Simulation summary

Formula, Symmetry, System, Theory, Remark, Result, experiment
TaWCN, Pmm2, +1% biaxial strain in the (001) plane, DFT-PBEsol, -, electronic density of states near the Fermi level (within about 0.2 eV) 0.077 states/eV per atom; energy relative to the unstrained structure 5.440 meV/atom; average in-plane stress (tensile positive) 8.371 GPa, -
MnFePtNi, Pmmm, biaxially strained by +0.8% in the (010) plane, DFT-PBE, -, unit cell dimension a 3.695 Å; b 3.733 Å; lattice parameter c 3.827 Å; density 11.47 g cm⁻³; average nearest-neighbor distance 2.626 Å; shortest Pt nearest-neighbour distance 2.626 Å, -
InSbSe3, R3m, -, PET-OMAD-S+D3(BJ) (machine-learned potential), -, lowest optical-branch frequency at the BZ center (negative for an imaginary mode) 55.50 cm-1, -
MgZnTe2, P-4m2, -, r2SCAN0, -, theoretical energy gap 3.50 eV, -
ZrSnS4, P2/m, -, PET-MAD-S 1.6+D3(BJ) (machine-learned potential), -, volume 23.0 A^3/atom, -
SnSi4C5, I-4, at 6 GPa, DFT-PBEsol, -, relative change in volume ΔV/V_0 -2.767 %, -
CoZn4O5, P3m1, -, DFT (r2SCAN), -, largest on-site spin moment 2.650 Bohr magnetons, -
Li2TaNbO6, R-3, -, DFT-PBEsol, -, theoretical energy gap 2.86 eV, -
MgNiO2, R-3m, -, HSE03, -, theoretical energy gap 4.59 eV, -
GeSiC2, P63mc, -, DFT-PBE, -, density 4.572 g cm⁻³; average nearest-neighbor distance 1.920 Å; unit cell dimension a 3.170 Å; lattice parameter c 10.41 Å; mean distance d_avg of the 4 nearest atoms from the Ge site 1.971 Å, -
Ba3ZrTi2O9, P4/mmm, +3% shear strain between [110] and [001], DFT (r2SCAN), -, average nearest-neighbor distance 2.164 Å; shortest Zr nearest-neighbour distance 2.042 Å; longest Zr–X distance (X = first-shell neighbor) 2.153 Å, -
Sb2Te3, R-3m, at 6 GPa, PBE+D3(BJ), without LO-TO splitting, ω_max(Γ) 182 cm-1, "Sb2Te3 (rhombohedral layered tetradymite type, R-3m) at ambient pressure: highest zone-centre phonon 165.3 cm⁻¹ (single crystal, 300 K, Raman spectroscopy)"
SrMnCO2, Pmmm, -, DFT-PBEsol, -, net magnetic moment μ 0.00 μB/atom, -
SnS2, P6222, -, DFT-PBE, -, volume 37.2 A^3/atom, -
Ga2SeS, P-6m2, biaxially strained by -2.4% in the (0001) plane, DFT (LDA), -, volume 21.4 A^3/atom, -
ZrBr, R-3m, biaxially strained by +1.6% in the (0001) plane, vdW-DF-cx, -, avg. Fermi velocity v_F 1.656 10⁵ m/s; energy relative to the unstrained structure 5.632 meV/atom; average in-plane stress (tensile positive) 2.288 GPa, -